{"formula": "C15 ZrV₂", "sg": "Fd3̄m", "xc": "PBE", "density of states within about 0.2 eV of the Fermi level [states/eV per atom]": 2.063, "shear modulus (Hill average) [GPa]": 8.72, "Young's modulus (Hill average) [GPa]": 25.64, "elastic constant C11 [GPa]": 154.8, "elastic constant C12 [GPa]": 131.9, "elastic constant C44 [GPa]": 7.26, "lab value": "Young's modulus 54.5 GPa (resonant ultrasound spectroscopy)"}
{"formula": "tetragonal GdBiV₂O₈", "sg": "I4̄m2", "xc": "PBE", "formation energy [eV per atom]": -2.5}